Calculated properties

RPA@r2SCAN run on TiFeIrAl (#216) finished: energy of formation = -0.82 eV/atom
r2SCAN+D3(BJ) run on TiSnSe₂S₂ (#8), superlattice with a 1 + 1 repeat finished: energy of formation = -0.90 eV/atom
MACE-MPA-0 (machine-learned potential) run on Pd₂AgZn (#123) finished: elastic constant C44 = 68.49 GPa, Poisson's ratio (Hill average) = 0.338, longitudinal speed of sound in a polycrystal = 4.162 km/s, transverse speed of sound in a polycrystal = 2.059 km/s, elastic Debye temperature = 275.5 K
PBEsol run on HgCu2SbSe2S2 (Cm), 2 + 2 superlattice (remark: doubtful: the average over energy may be far from the value at the Fermi level itself, and can even change the other way) finished: density of states within about 0.4 eV of the Fermi level = 0.343 states/eV per atom
vdW-DF-cx run on Pt₆AgAu (#123), superlattice with a 1 + 1 repeat finished: density of states within about 0.4 eV of the Fermi level = 0.963 states/eV per atom
r2SCAN+D4 run on AlSb (#136) finished: onset of strong absorption (10 per μm) = 2.478 eV, reflectance at 589 nm = 34.47 %, refractive index at 589 nm = 3.841, extinction coefficient at 589 nm = 0.102, refractive index at 193 nm = 0.790, extinction coefficient at 193 nm = 2.419; vs observed: AlSb (zincblende, F-43m): refractive index = 3.4 (at 785 nm)
r²SCAN run on LiNbO3-type MgTiO₃ (#161) finished: lattice constant a = 5.067 Å, lattice constant c = 13.73 Å, density = 3.921 g/cm³, mean distance to the nearest neighbour = 1.895 Å, mean distance from Ti to its 3 nearest neighbours = 1.858 Å; vs observed: a = 5.077, c = 13.716 Å (LiNbO3-type, quenched from 21 GPa and 1600 °C, measured at ambient pressure, powder X-ray diffraction); MgTiO3 (R-3): density = 3.89 g/cm³
PBEsol run on K2TaNbO6 (R3m), 1 + 1 superlattice finished: volume = 12.7 Å³/atom
PBEsol run on W₂CoNi (#139) finished: elastic constant C12 = 291.6 GPa, elastic constant C13 = 206.6 GPa, elastic constant C33 = 423.9 GPa, elastic constant C44 = 182.3 GPa, highest zone-centre vibration of the computed cell = 236.3 cm⁻¹, Poisson's ratio (Hill average) = 0.309
LDA run on NbAgIrCu (#47) finished: calculated band gap = 0.00 eV
PET-OMat-S (machine-learned potential) run on V2FeRu (Pmmm), 3 + 3 superlattice finished: shear modulus (Hill average) = 63.42 GPa, Young's modulus (Hill average) = 173.4 GPa, Poisson's ratio (Hill average) = 0.367, longitudinal speed of sound in a polycrystal = 6.009 km/s, transverse speed of sound in a polycrystal = 2.751 km/s, elastic Debye temperature = 394.4 K
PET-OMAD-S (machine-learned potential) run on PbCdSTe (#160) finished: bulk modulus = 20 GPa
PBEsol run on Y₅C (#166) finished: calculated band gap = 0.00 eV
LDA run on Fe4InGa (P-3m1), 2 + 2 superlattice finished: energy of formation = 0.06 eV/atom
PET-OMat-S (machine-learned potential) run on Ti₂Pd₂SiGe (#11), superlattice with a 2 + 2 repeat finished: shear modulus (Hill average) = 69.54 GPa, Young's modulus (Hill average) = 181.7 GPa, highest zone-centre vibration of the computed cell = 382.5 cm⁻¹, Poisson's ratio (Hill average) = 0.306, longitudinal speed of sound in a polycrystal = 5.813 km/s, transverse speed of sound in a polycrystal = 3.071 km/s
PBEsol run on MgZrCo₂Ni₂ (#115), superlattice with a 2 + 2 repeat finished: density of states within about 0.4 eV of the Fermi level = 0.958 states/eV per atom, spin polarisation near the Fermi level = -24.05 %, largest spin moment on one atom = 0.751 μB, magnetocrystalline anisotropy (positive for an easy axis) = -0.021 meV/atom, magnetocrystalline anisotropy per volume (positive for an easy axis) = -0.268 MJ/m³, orbital moment of the most magnetic element = 0.050 μB
r²SCAN run on Zr₂Ir₃Ni₃ (#47) finished: calculated band gap = 0.00 eV
HSE06 run on bcc W finished: volume = 15.8 Å³/atom; vs observed: volume = 15.85 Å³/atom (diffraction)
PBEsol run on Gd2MoO2 (I4/mmm) finished: lattice constant a = 3.887 Å, lattice constant c = 12.58 Å, density = 7.731 g/cm³, mean distance to the nearest neighbour = 2.481 Å, mean distance from Gd to its 4 nearest neighbours = 2.250 Å
PBEsol run on Ba8PbGeP2 (P4/mmm), 1 + 1 superlattice finished: volume = 39.8 Å³/atom
PET-MAD-S 1.6+D3(BJ) (machine-learned potential) run on ZrTiCl4Br4 (P2), 1 + 1 superlattice finished: bulk modulus = 14 GPa
LDA run on YAgTe₂ (#164) finished: mean electron mass = 0.48 m_e
MACE-MPA-0 (machine-learned potential) run on VCoNiSi₃ (#160) finished: energy of formation = -0.38 eV/atom
MACE-MPA-0 (machine-learned potential) run on Lu₂NiIrAl₄ (#38), superlattice with a 1 + 1 repeat finished: bulk modulus = 106 GPa
r²SCAN run on BaSrAu3Al4As (Pmm2), 1 + 1 superlattice finished: energy of formation = -0.66 eV/atom
r²SCAN run on Na₄SiGeO₆ (#8), superlattice with a 1 + 1 repeat finished: energy of formation = -2.29 eV/atom
TPSSh run on 2H-AgGaO₂ (#194) finished: calculated band gap = 1.53 eV; vs observed: AgGaO2 (R-3m): optical gap = 2.4 eV (powder, optical onset)
HSE06 run on Cu₆TiIn (#11), superlattice with a 2 + 2 repeat finished: calculated band gap = 0.00 eV
PBEsol+DMFT run on MnMoIr₆ (#164), superlattice with a 2 + 2 repeat finished: largest lasting moment of a d shell in the paramagnet = 2.561 μB, largest instantaneous moment of a d shell = 3.087 μB
rVV10 run on PbZnSeTe, 2D slab (remark: doubtful) finished: ionization energy = 5.67 eV
MS-PBEl run on RbKCu₂C₄ (#115), superlattice with a 1 + 1 repeat finished: volume = 25.8 Å³/atom
r²SCAN run on tetragonal BaO2 (I4/mmm) (remark: doubtful: two programs disagree under PBEsol) finished: volume = 16.6 Å³/atom; vs observed: volume = 16.33 Å³/atom (diffraction)